DFT results

formula, symmetry, case, measured, functional, result
monoclinic Ni1 Os1 Sb4, "C2/m, no. 12", "(20-1)-oriented surface, non-spin-polarized", -, r2SCAN+rVV10, work function 4.43 eV
La5Ir19P12, P-62m, -, -, r2SCAN, elongation of the equilibrium shape 1; flatness of the equilibrium shape 1.13; share of the equilibrium shape on its main form of face 48 %; mean surface energy of the equilibrium shape 1.24 J/m²; formation energy of a 5 nm particle -0.695 eV per atom; sphericity of the equilibrium shape 0.95
tetragonal Cr1 Li1 O4 Ti1, "P4₃22, no. 95", -, -, r2SCAN, volume 10.2 Å³/atom
monoclinic Br1 Pr3 S8 Si2, "C2/c, no. 15", -, volume 23.20 Å³/atom (diffraction), r2SCAN+rVV10, volume 23.6 Å³/atom
orthorhombic Cr1 K2 O4, "Pnma, no. 62", "(001)-oriented surface, non-spin-polarized", -, r2SCAN+rVV10, ionization energy 5.67 eV
orthorhombic Hf1 N6 Ti4, "Cmcm, no. 63", (130)-oriented surface, -, the study of adsorption in BEEF-vdW (on RPBE's structures), spread of the adsorption energy of H over BEEF-vdW's ensemble 0.18 eV
triclinic Al17 N3 O21, "P1, no. 1", point defect Cu_Al, -, "r2SCAN, against HSE06's band edges", "defect's donor level, below the conduction-band bottom 4.93 eV; defect's acceptor level, above the valence-band top 2.24 eV; defect's deepest level, from the nearer band edge 2.24 eV; peak of the defect's emission 2.67 eV; defect's classical barrier to capture 1.86 eV"
monoclinic Cl2 O2 Pb2 Zn1, "C2/m, no. 12", -, -, r2SCAN+rVV10, density 7.00 g/cm³; energy above competing phases 6 meV/atom; cohesive energy 3.81 eV/atom